[r2SCAN meta-GGA] magnesium cadmium zinc sulfide Mg2CdZnS4 (space group P3m1, No. 156): calculated smallest valence-to-conduction band gap at the same k-point = 2.466 eV
[BEEF-vdW] carbon dioxide-III (space group Cmce, No. 64), at 6 GPa: calculated smallest valence-to-conduction band gap at the same k-point = 7.504 eV
[r2SCAN+D3(BJ)] carbon disulfide (space group P42/mnm, No. 136), +0.75% biaxial strain in the (001) plane: calculated smallest valence-to-conduction band gap at the same k-point = 3.200 eV
[HSE06 hybrid DFT] barium antimonide BaSb3 (space group P21/c, No. 14), -2.4% biaxial strain in the (001) plane: calculated smallest valence-to-conduction band gap at the same k-point = 1.048 eV, strain energy = 5.990 meV/atom, mean biaxial stress (tension positive) = -1.081 GPa
[r2SCAN0] SnAs4Se7 (space group P-3m1, No. 164): calculated smallest valence-to-conduction band gap at the same k-point = 1.144 eV
[TM] magnesium mercury selenide MgHg2Se3 (space group Cc, No. 9): calculated smallest valence-to-conduction band gap at the same k-point = 0.430 eV
[ωB97X] AlGa3P2SbAs (space group P1, No. 1), at 1 GPa: calculated smallest valence-to-conduction band gap at the same k-point = 5.282 eV
[TPSSh] Rb2NaAuH6 (space group I4/mmm): calculated smallest valence-to-conduction band gap at the same k-point = 3.082 eV
[HSE12+SOC] bismuth diselenide (space group P-1, No. 2): calculated smallest valence-to-conduction band gap at the same k-point = 0.672 eV
[PBEsol+D3(BJ)] Sr2TeI2 (space group P-3m1, No. 164): calculated smallest valence-to-conduction band gap at the same k-point = 3.370 eV
[GGA-PBEsol] HZO (space group P-4m2, No. 115), +2.4% biaxial strain in the (001) plane, other dimensions held: calculated smallest valence-to-conduction band gap at the same k-point = 3.893 eV
[evGW0@PBEsol] zirconium platinum selenide ZrPt2Se6 (space group C2/m, No. 12), -1.2% biaxial strain in the (001) plane: calculated smallest valence-to-conduction band gap at the same k-point = 1.196 eV
[HSE06 hybrid DFT] AuYOS (space group Cmme, No. 67), +2% biaxial strain in the (001) plane: calculated smallest valence-to-conduction band gap at the same k-point = 1.290 eV, hole effective mass mh* harmonically averaged over directions = 0.332 m_e, strain energy = 6.487 meV/atom, mean biaxial stress (tension positive) = 2.926 GPa
[r2SCAN meta-GGA] magnesium cadmium zinc telluride MgCd5ZnTe7 (space group R3m, No. 160): calculated smallest valence-to-conduction band gap at the same k-point = 1.263 eV
[HSE06 hybrid DFT] boron phosphide (space group P63/mmc, No. 194): calculated smallest valence-to-conduction band gap at the same k-point = 1.352 eV, hole effective mass mh* harmonically averaged over directions = 0.372 m_e; vs observed: BP (F-43m): smallest direct gap = 4.25 eV (film, photo- and electroreflectance)
[r2SCAN meta-GGA] BYNO (space group Fm-3m, No. 225), +1.6% biaxial strain in the (001) plane: calculated smallest valence-to-conduction band gap at the same k-point = 3.407 eV; vs observed: unstrained Ba2YNbO6 (Fm-3m): band gap = 3.8 eV (powder, diffuse reflectance)
[HSE06+D3] C6H9BrN2S2 (space group C2/c, No. 15): calculated smallest valence-to-conduction band gap at the same k-point = 3.432 eV
[DFT-LDA] rubidium protactinium fluoride RbPaF6 (space group Cmme, No. 67), at 2.5 GPa: calculated smallest valence-to-conduction band gap at the same k-point = 4.211 eV
[GGA-PBEsol] ZnMgSSe (space group Pm, No. 6), -0.8% biaxial strain in the (001) plane: calculated smallest valence-to-conduction band gap at the same k-point = 1.923 eV
[HSEsol] Xe (space group Fm-3m): calculated smallest valence-to-conduction band gap at the same k-point = 7.319 eV; vs observed: Xe (fcc, Fm-3m): band gap = 9.3 eV
[r2SCAN+rVV10] CdPb4Se2Te3 (space group I4mm, No. 107): calculated smallest valence-to-conduction band gap at the same k-point = 0.695 eV
[SCAN] Ba4C2N4Br2ICl (space group P1): calculated smallest valence-to-conduction band gap at the same k-point = 4.229 eV
[M06-HF] C10H6Te2 (space group P-1): calculated smallest valence-to-conduction band gap at the same k-point = 8.025 eV
[HSE06+D3] KSbI4 (space group C2/m, No. 12), +1.5% biaxial strain in the (100) plane: calculated smallest valence-to-conduction band gap at the same k-point = 2.164 eV, strain energy = 1.258 meV/atom, mean biaxial stress (tension positive) = 0.304 GPa
[sX-LDA] Te (space group R-3), at 1 GPa: calculated smallest valence-to-conduction band gap at the same k-point = 0.943 eV; vs observed: Te (P3221) at ambient pressure: band gap = 0.33 eV
[HSE06 hybrid DFT] In2ZnMg3P2N8 (space group P1, No. 1), on the lattice of Mg3ZnGa2P2N8: calculated smallest valence-to-conduction band gap at the same k-point = 3.713 eV, hole effective mass mh* harmonically averaged over directions = 1.206 m_e
[r2SCAN meta-GGA] scandium gallium aluminum nitride Sc3GaAl3N7 (space group R3m, No. 160), -1% uniaxial strain along [1-100]: calculated smallest valence-to-conduction band gap at the same k-point = 2.265 eV
[LDA+SOC] SrCF (space group C2/m): calculated smallest valence-to-conduction band gap at the same k-point = 3.606 eV
[LDA (VWN)] Li2ThBi2 (space group P-3m1), at 2 GPa: calculated smallest valence-to-conduction band gap at the same k-point = 0.834 eV
[HSE06 hybrid DFT] magnesium scandium oxide Mg3Sc2O6 (space group R3m, No. 160): calculated smallest valence-to-conduction band gap at the same k-point = 4.607 eV, hole effective mass mh* harmonically averaged over directions = 1.352 m_e, modulus of rigidity (Hill average) = 62.88 GPa, E_VRH = 164.8 GPa, elastic stiffness c11 = 247.4 GPa, elastic stiffness c12 = 137.8 GPa
[HSE06 hybrid DFT] β-cristobalite silica (space group I-42d, No. 122), +2.4% biaxial strain in the (100) plane: calculated smallest valence-to-conduction band gap at the same k-point = 7.293 eV, strain energy = 5.045 meV/atom, mean biaxial stress (tension positive) = 2.547 GPa; vs observed: unstrained SiO2 (P42/mnm): optical gap = 8.75 eV (single crystal, 290 K, optical absorption threshold)
[HSE06 hybrid DFT] indium disilicate (space group P21/m, No. 11), +0.75% uniaxial strain along [100]: calculated smallest valence-to-conduction band gap at the same k-point = 4.356 eV